formula, symmetry, system, expt., functional, result
(11-20)-oriented Nb2CN surface, P-6m2, 7.5 Å thick film, -, DFT-PBEsol, work function 4.1 eV
strontium iodide, Pbca, -, volume = 41.45 Å³/atom (diffraction), PET-OMat-S+D3(BJ) (machine-learned potential), volume 41 Å³ per atom
Ni3PdLa2As4, P-4m2, -, -, r²SCAN+rVV10, density of states within about 0.4 eV of the Fermi level 0.466 states/eV per atom
AlNi3Co3Nb, Amm2, "neutral missing Co atom (site 2 of 2), 32-site supercell", -, DFT-PBEsol, mean outward shift of the defect site's first shell of neighbours -0.021 Å; largest shift of a host atom 0.118 Å